Compound  Symmetry  Case  Functional  Remark  Result  experiment
CaCdAl8O14  C2, #5  +0.75% uniaxial strain parallel to [010]  DFT-r2SCAN  -  computed smallest direct gap 4.036 eV  -
InGa2BAs3P  Cm, #8  -  vdW-DF2  doubtful: it includes the strain energy of another functional's geometry  energy of formation 0.0 eV/atom  -
Ni2B  P-62m, #189  -  DFT-r2SCAN  -  volume 9 Å³/atom  Ni2B (I4/mcm): volume 8.82 Å³/atom (diffraction)
GaGeSb  R-3m, #166  -  r2SCAN+SOC  -  density of states within about 0.2 eV of the Fermi level 0.064 states/eV per atom  -
LuO3  Cmcm, #63  (001) plane strained biaxially by +2%, remaining dimensions unchanged  optB88-vdW  -  density of states within about 0.2 eV of the Fermi level 1.082 states/eV per atom  -
ordered AlAs0.2Sb0.8  R3m, #160  at p = 6 GPa  AM05  -  computed band gap 0.6 eV  -
ScPd2Zn3  P6/mmm, #191  -  HSEsol  -  volume 16 Å³/atom  -
SnGe  P63mc  +1% uniaxial strain along [0001]  DFT (LDA)  -  computed band gap 0.0 eV  -
Nb3Te2  I4/mmm, #139  +1% isotropic strain within the (001) plane  rVV10  -  volume 24 Å³/atom  -
KVCl6  R-3, #148  -  DFT (LDA)  -  energy of formation -1.5 eV/atom  -
Mg2Zn2SeTe3  Cm, #8  with the lattice vectors of Mg2Zn2STe3  DFT-HSE06  -  computed smallest direct gap 2.318 eV  -
Cu3SbTe3S  R3m, #160  -  SevenNet-0 (machine-learned potential)  -  shear modulus (Hill average) 4.58 GPa; Young's modulus (Hill average) 13.27 GPa; highest zone-centre vibration of the computed cell 266.0 cm⁻¹; energy of mixing from Cu3SbS4 and Cu3SbTe4 in the P-43m structure 8.688 meV/atom; Poisson's ratio (Hill average) 0.448; longitudinal speed of sound in a polycrystal 2.918 km/s  -